PET-OMat-S (machine-learned potential) gives orthorhombic ZrSn2C3 (Imm2) (remark: without LO-TO splitting) a highest zone-center phonon of 617 cm⁻¹.

WC gives monoclinic Ga2TeSSe (Cc) a hole mass (harmonic mean over directions) of 0.424 m_e.

DFT (PBEsol) gives monoclinic TaNb2CN2 (Cm) a density of states within about 0.2 eV of the Fermi level of 0.448 states/eV per atom, a shear modulus (Hill average) of 205.6 GPa, a Young's modulus (Hill average) of 510.0 GPa, a Drude plasma energy (mean over directions) of 3.819 eV, a resistivity times mean free path, ρλ (mean over directions) of 13.14 10⁻¹⁶ Ω m² and a Poisson's ratio (Hill average) of 0.240.

PET-OMat-S (machine-learned potential) predicts that rhombohedral NaAsSe2 (R-3m) (remark: without LO-TO splitting) has a highest zone-center phonon of 215 cm⁻¹.

PET-OMat-S (machine-learned potential) gives CoAuNi (I4mm) a formation energy of 0.13 eV per atom.

LDA+U gives BCT-ZnO a static dielectric constant of 7.8. Measurements on ZnO (wurtzite, P63mc) find a static permittivity of 8.5 (averaged).

DFT (PBEsol) gives rhombohedral LaPdAs2 (R-3m) a volume of 20.7 Å³ per atom.

DFT (r2SCAN) predicts that tetragonal SrCo2In2 (I4/mmm) (in the SrIr2In2 lattice) has a magnetic moment of 0.67 μB per atom.

HISS predicts that YIn2Sc3O6 (C2/m) has a calculated band gap of 0.00 eV.

DFT (LDA) predicts that cubic ordered PdIn0.5Al0.5 (Fm-3m) has a density of states within about 0.2 eV of the Fermi level of 0.315 states/eV per atom and a mean Fermi velocity of 10.74 10⁵ m/s.

MACE-MPA-0 (machine-learned potential) predicts that trigonal Co2Zn2Si (P-3m1) has a formation energy of -0.22 eV per atom.

DFT (PBEsol) gives tetragonal HfIrRh2 (P4/mmm) a resistivity times mean free path, ρλ (in the basal plane) of 8.036 10⁻¹⁶ Ω m², a resistivity times mean free path, ρλ (along c) of 6.640 10⁻¹⁶ Ω m², a Poisson's ratio (Hill average) of 0.269, a longitudinal speed of sound in a polycrystal of 5.349 km/s, a transverse speed of sound in a polycrystal of 3.007 km/s and an elastic Debye temperature of 405.1 K.

DFT (r2SCAN) gives orthorhombic CdAl2Se4 (Cccm) a calculated smallest direct gap of 0.860 eV. Experimentally, CdAl2Se4 (I-4) has a band gap of 3.08 eV (13 K, optical energy gap).

rVV10 gives monoclinic AsSeCl (P21/m) a highest zone-centre vibration of the computed cell of 251.2 cm⁻¹.

SevenNet-l3i5 (machine-learned potential) gives tetragonal V2Si (I4/mcm) a lowest optical phonon at the zone centre (negative if imaginary) of 132.9 cm⁻¹.

DFT (PBEsol) gives Li2AgAsS4 (I-42m) a hole mass (harmonic mean over directions) of 1.326 m_e, a shear modulus (Hill average) of 13.74 GPa, a Young's modulus (Hill average) of 37.12 GPa, an elastic constant C11 of 58.65 GPa and an elastic constant C12 of 41.94 GPa.

DFT (PBEsol) gives orthorhombic SnSi5 (Imm2) a volume of 22.0 Å³ per atom.

DFT (PBEsol) gives tetragonal Ti4RhCu (P4/mmm) an elastic constant C33 of 188.7 GPa, an elastic constant C44 of 94.08 GPa, a Drude plasma energy (mean over directions) of 3.404 eV, a Drude plasma energy (in the basal plane) of 3.772 eV, a resistivity times mean free path, ρλ (mean over directions) of 15.81 10⁻¹⁶ Ω m² and a resistivity times mean free path, ρλ (in the basal plane) of 12.58 10⁻¹⁶ Ω m².

rVV10 gives trigonal Zr2S2SeTe (P3m1) ((0001)-plane biaxial strain: +1.5%, cell clamped out of plane) (remark: without LO-TO splitting) a highest zone-center phonon of 292 cm⁻¹.

DFT (PBEsol) predicts that rhombohedral MoPd3 (R-3m) (under +2.25% shear between [1-100] and [11-20]) has a density of states within about 0.2 eV of the Fermi level of 0.997 states/eV per atom, a mean Fermi velocity of 4.017 10⁵ m/s, an energy relative to the unstrained cell of 1.310 meV/atom and a shear stress of 1.096 GPa.

DFT (r2SCAN) predicts that PbFCl-type LaSeF (P4/nmm) has a formation energy of -3.36 eV per atom.

r²SCAN+D4 predicts that orthorhombic Cu2O3 (Fdd2) has an electron effective mass of 1.14 electron masses.

DFT (r2SCAN) gives tetragonal Mg2PbGeSb4 (I-4) (remark: doubtful) an electron effective mass of 0.04 electron masses.

DFT (r2SCAN) gives chalcopyrite CuGaTe2 (+2% strain applied along the [100] axis) a lowest optical phonon at the zone centre (negative if imaginary) of 59.67 cm⁻¹.